First-principles data

| formula | symmetry | system | functional | result | measured |
|---|---|---|---|---|---|
| CrPI | P-6m2, no. 187 | - | r²SCAN+rVV10 | density of states within about 0.2 eV of the Fermi level 0.606 states/eV per atom; spin polarisation near the Fermi level 99.98 %; largest spin moment on one atom 3.814 μB | - |
| hexagonal close-packed rhenium | - | - | PBEsol | volume 14.6 Å³/atom | volume = 14.71 Å³/atom (diffraction) |
| ScB4P5 | R3m, no. 160 | - | PBEsol | formation energy -0.35 eV/atom | - |
| yttrium oxytelluride | I4/mmm, no. 139 | biaxial ε∥ = +1%, (001) plane | PBEsol | lowest optical phonon at the zone centre (negative if imaginary) 66.90 cm⁻¹; mean electronic relative permittivity 7.379; long-wavelength refractive index (mean over directions) 2.716; birefringence (extraordinary less ordinary index) -0.422 | - |